Simulation summary

NaCl-type gallium phosphide | PW91 | volume per atom 17.4 Å³ per atom [observed: GaP (F-43m): volume = 20.24 Å³/atom (diffraction)]
tungsten digermanide (P6222) | LDA | volume per atom 14.6 Å³ per atom
VMn3Na2O8 (R-3m), under 4 GPa | PBEsol | volume per atom 10.4 Å³ per atom
TaWSSe3 (P3m1), -0.75% biaxial strain in the (0001) plane | PBE+D3(BJ) | volume per atom 19.7 Å³ per atom
B2 cobalt aluminide | PBE | volume per atom 11.6 Å³ per atom
K3B2Nb3O12 (P31m), under biaxial strain of +0.8% in the (0001) plane | SevenNet-l3i5 (machine-learned potential) | volume per atom 14.0 Å³ per atom [observed: unstrained K3B2Nb3O12 (P31m): volume = 13.16 Å³/atom (diffraction)]
Zn3Cd2S3Se2 (R3m), [0001] axis strained uniaxially by +1.5% | PBEsol | volume per atom 22.8 Å³ per atom
Hf6CN5 (P-3m1) | PBE | volume per atom 11.8 Å³ per atom
Ti2CaSrO6 (I-42m), under biaxial strain of -2.4% in the (001) plane | r2SCAN | volume per atom 11.2 Å³ per atom
K4P3Br3 (Cm) | rev-vdW-DF2 | volume per atom 38.4 Å³ per atom
ZnCu2Ni (P4/mmm), [001] axis strained uniaxially by -3% | PBEsol | volume per atom 11.4 Å³ per atom [observed: unstrained ZnCu2Ni (P4/mmm): volume = 12.01 Å³/atom (diffraction)]
SnHfSr2S6 (C2/m), under 1.5 GPa | PET-OMat-S (machine-learned potential) | volume per atom 23.8 Å³ per atom
CaF2 (Fm-3m) | AM05 | volume per atom 13.5 Å³ per atom [observed: volume = 13.50 Å³/atom (100 K, diffraction)]
B2 AlPt (Pm-3m) | PBEsol | volume per atom 14.3 Å³ per atom
Au2AgPt (P2/m) | MACE-MPA-0 (machine-learned potential) | volume per atom 17.3 Å³ per atom
ordered Cd0.8Zn0.2Se (I-4m2) | PBEsol+D3(BJ) | volume per atom 26.7 Å³ per atom
Ge2BiSbSe5 (R3m), under biaxial strain of -1% in the (0001) plane | rev-vdW-DF2 | volume per atom 26.0 Å³ per atom
Ge4S2SeTe (Cm) | RPBE (remark: doubtful: it relaxed to a cell whose proportions differ from the given one's by over 8%) | volume per atom 25.8 Å³ per atom
kieserite-type H2FeSO5 | SevenNet-0 (machine-learned potential) (remark: not the ground state) | volume per atom 10.7 Å³ per atom [observed: volume = 10.12 Å³/atom (diffraction)]
titanium dioxide (P3221) | PBE | volume per atom 20.2 Å³ per atom [observed: TiO2 (P42/mnm): volume = 10.41 Å³/atom (diffraction)]
SnTiSrBaO6 (Pmmm), under biaxial strain of +1.2% in the (100) plane | PET-MAD-S 1.6 (machine-learned potential) | volume per atom 13.3 Å³ per atom
ordered In0.25Al0.75 (P-6m2) | PBEsol | volume per atom 18.8 Å³ per atom
NiNa2O2 (Cmc21) | AM05 | volume per atom 11.9 Å³ per atom [observed: volume = 11.84 Å³/atom (diffraction)]
CdCu2O4 (I41/a) | LDA | volume per atom 10.3 Å³ per atom
δ-hafnium nitride | rSCAN | volume per atom 11.4 Å³ per atom [observed: volume = 11.53 Å³/atom (diffraction)]
In3GaSc2N6 (Cm) | PBEsol | volume per atom 11.7 Å³ per atom
GeBi2Se4 (R-3m) | LDA | volume per atom 24.3 Å³ per atom
SnSi7Ge8 (P-4m2) | GFN1-xTB (tight binding) | volume per atom 23.7 Å³ per atom
Ag2CdTl (Pmm2) | SevenNet-l3i5 (machine-learned potential) | volume per atom 21.7 Å³ per atom
ordered Sn0.75Ge0.25O2 (I-42m) | MACE-MPA-0 (machine-learned potential) | volume per atom 11.2 Å³ per atom
ordered In0.5Al0.5N (Pna21) | PET-MAD-S 1.6 (machine-learned potential) | volume per atom 12.7 Å³ per atom
TiWN2 (R-3m), at 1.5 GPa | r2SCAN+rVV10 | volume per atom 9.7 Å³ per atom